Calculated properties

| formula | space group | system | lab value | method | remark | result |
|---|---|---|---|---|---|---|
| Ag₂MgGeS₂Te₂ | Fmm2 | - | - | HISS | - | theoretical band gap 1.08 eV |
| NbAu | P4/nmm | - | - | HSE06 | - | formation energy -0.12 eV per atom |
| ScZr₅ | P6̄2m | - | - | HSE06 | - | bulk modulus 92 GPa |
| MgTaRh2 | I4/mmm | - | - | r2SCAN+SOC | - | theoretical band gap 0.00 eV |
| Pb₆ZnSTe₆ | R3m | - | - | PBEsol | - | formation energy -0.34 eV per atom |
| ordered Cs₀.₆Li₀.₄I | Imm2 | - | - | PBEsol | - | bulk modulus 13 GPa |
| InScAl3N5 | R3m | +1.2% uniaxial strain along [0001] | - | r²SCAN | - | energy relative to the unstrained cell 1.857 meV/atom; uniaxial stress, positive in tension 4.072 GPa |
| NaTbO₂ | I4₁/amd | biaxially strained by -0.5% in the (001) plane | - | PET-OMat-S (machine-learned potential) | - | energy relative to the unstrained cell 0.484 meV/atom; mean in-plane stress, positive in tension -1.101 GPa |
| KSrBi | F4̄3m | - | - | RPA@r2SCAN | - | formation energy -0.77 eV per atom |
| ScHfIr₂ | C2/m | - | - | HSE06 | - | density of states within about 0.4 eV of the Fermi level 0.299 states/eV per atom |
| ordered Hf₀.₅Ti₀.₅Li | P4mm | - | - | HSE06 | - | density of states within about 0.2 eV of the Fermi level 0.500 states/eV per atom; mean Fermi velocity 3.774 10⁵ m/s |
| Ba2AlTaO6 | Fm-3m | - | - | r²SCAN | without LO-TO splitting | highest zone-center phonon frequency 782 cm⁻¹ |
| Mg₂Sc₆C | Fm3̄m | using the Mg₂Sc₆O cell parameters | - | PBEsol | doubtful | electron-phonon coupling constant λ 0.559; electrons' mean free path at 300 K 4.064 nm |
| ordered AlP₀.₈Sb₀.₂ | I4̄ | under biaxial strain of -4.5% in the (001) plane, other dimensions fixed | - | HSE06 | - | theoretical band gap 1.70 eV |
| Hg2ZnSe2Te | I-4m2 | - | - | optB88-vdW+U | - | theoretical band gap 0.00 eV |
| Bi₂Se₂Te | Immm | - | Bi2Se2Te (R-3m): formation enthalpy = -128 kJ/mol | LDA | - | formation energy -0.20 eV per atom |
| Ru₄Cu₃NiP₄ | P4̄3m | - | - | r²SCAN | - | formation energy -0.39 eV per atom |
| base-centered orthorhombic (BCO) NiTi | - | biaxially strained by -0.5% in the (001) plane | unstrained NiTi (P21/m): volume = 13.73 Å³/atom (diffraction) | HSE06 | - | volume 13.4 Å³ per atom |
| CsCdBi | P4/nmm | - | - | TASK | - | density of states within about 0.2 eV of the Fermi level 0.077 states/eV per atom |
| rock-salt cadmium monosulfide | Fm3̄m | biaxially strained by -1% in the (001) plane | unstrained CdS (F-43m): volume = 24.81 Å³/atom (diffraction) | PBEsol | - | volume 19.4 Å³ per atom |
| CaMgRb₂I₆ | Pm | - | - | MVS | - | mean electron effective mass 0.56 electron masses |
| LiCu₆Ge | P6̄m2 | using the PdCu₆Ge cell parameters | - | PBEsol | - | resistivity from phonons at 300 K (in the basal plane) 11.97 μΩ cm; resistivity from phonons at 300 K (along c) 7.259 μΩ cm; electron-phonon coupling constant λ 0.340; electrons' mean free path at 300 K 12.31 nm |
| CaAgInSi₂ | I4̄m2 | - | - | HSE06 | doubtful | density of states within about 0.2 eV of the Fermi level 0.218 states/eV per atom |
| Ti₂CO | R3m | - | - | r2SCAN+D3(BJ) | - | formation energy -1.97 eV per atom |
| digold sulfide | Pn3̄m | - | volume = 21.09 Å³/atom (diffraction) | PET-OMAD-S+D3(BJ) (machine-learned potential) | - | volume 23.2 Å³ per atom |
| BaVNiSb2 | I-4m2 | - | - | LDA | - | density of states within about 0.2 eV of the Fermi level 0.634 states/eV per atom; spin polarisation near the Fermi level 58.28 %; largest spin moment on one atom 1.225 μB |
| Ta₂V₄C₃N₃ | P3m1 | - | - | r2SCAN+SOC | - | density of states within about 0.4 eV of the Fermi level 0.510 states/eV per atom |
| Ga₃AlSb₂P₂ | Cmm2 | - | - | PET-OMAD-S (machine-learned potential) | without LO-TO splitting | highest zone-center phonon frequency 386 cm⁻¹ |
| wurtzite magnesium selenide | P6₃mc | uniaxial [11̄00] strain of +1.5% | - | PET-OMat-S+D3(BJ) (machine-learned potential) | without LO-TO splitting | highest zone-center phonon frequency 293 cm⁻¹ |
| Ba₂HgO₂Cl₂ | C2/m | using the Sr₂HgO₂Cl₂ cell parameters | - | PBEsol | without LO-TO splitting | highest zone-center phonon frequency 618 cm⁻¹ |
| YScO₂S | P4mm | - | - | PET-OMat-S (machine-learned potential) | - | bulk modulus 97 GPa |
| Ba₂Au₄ZnGaIn₂ | C222 | - | - | PBEsol | - | volume 23.9 Å³ per atom |